{"compound": "RbNaF2", "space_group": "P4/mmm", "method": "PBEsol", "volume [Å³/atom]": 18.4}
{"compound": "LaY3N4", "space_group": "Pm-3m", "method": "r2SCAN", "volume [Å³/atom]": 15.7}
{"compound": "ordered Cd₀.₈Hg₀.₂S", "space_group": "R3m", "method": "PBEsol", "volume [Å³/atom]": 24.9}
{"compound": "NbTiSi₄", "space_group": "Amm2", "method": "PBEsol", "volume [Å³/atom]": 14.3}
{"compound": "PbSe", "space_group": "Cmcm", "method": "r2SCAN+rVV10", "volume [Å³/atom]": 28.3, "observed": "PbSe (Fm-3m): volume 28.71 Å³/atom (diffraction)"}
{"compound": "AlNaGe", "space_group": "P4/nmm", "method": "PBEsol", "volume [Å³/atom]": 21.1, "observed": "volume 21.46 Å³/atom (diffraction)"}
{"compound": "Mg₅Ge", "space_group": "R32", "method": "PBE", "volume [Å³/atom]": 21.5}
{"compound": "HfZrN2", "space_group": "P2/m", "method": "PBEsol", "volume [Å³/atom]": 11.6}
{"compound": "Cs4Pb4BrCl11", "space_group": "Pm", "method": "PBEsol", "volume [Å³/atom]": 32.7}
{"compound": "Ni₂Co₆SiGe₃", "space_group": "Pm", "method": "PBEsol", "volume [Å³/atom]": 11.0}
{"compound": "Rb₂SiF₆ (rubidium hexafluorosilicate)", "space_group": "Fm3̄m", "method": "SevenNet-l3i5 (machine-learned potential)", "volume [Å³/atom]": 17.6}
{"compound": "ordered Zr₀.₅Ti₀.₅O₂", "space_group": "I4̄m2", "method": "PBE", "volume [Å³/atom]": 13.1}